Computed values

Calculations on Hf2TlN (space group R3m, No. 160) with MACE-MPA-0 (machine-learned potential) (remark: without LO-TO splitting) yield a highest-frequency Γ mode without LO–TO splitting of 384 cm⁻¹. With GGA-PBEsol, we obtain for TiAuAl (space group P63/mmc) a near-Fermi-level density of states (DOS, window half-width ≈ 0.2 eV) of 0.907 states/eV per atom. Calculations on Co5Pd (space group P-3m1, No. 164) with EAM (force field) yield a polycrystalline shear modulus in the Voigt-Reuss-Hill approximation of 58.84 GPa, a modulus of elasticity (Hill average) of 159.0 GPa, an elastic constant C11 of 275.5 GPa, an elastic constant C12 of 135.8 GPa, an elastic constant C13 of 118.8 GPa and an elastic constant C33 of 304.4 GPa. With rev-vdW-DF2, we obtain for molybdenum trioxide (MoO3) (space group Cmcm, No. 63) (biaxially strained by -0.8% in the (100) plane) (remark: doubtful: the gap is so narrow that the bands may be crossed or inverted) a calculated band gap Eg of 0.07 eV. In the lab, unstrained MoO3 (Pnma) shows a band gap of 2.8 eV (powder, diffuse reflectance).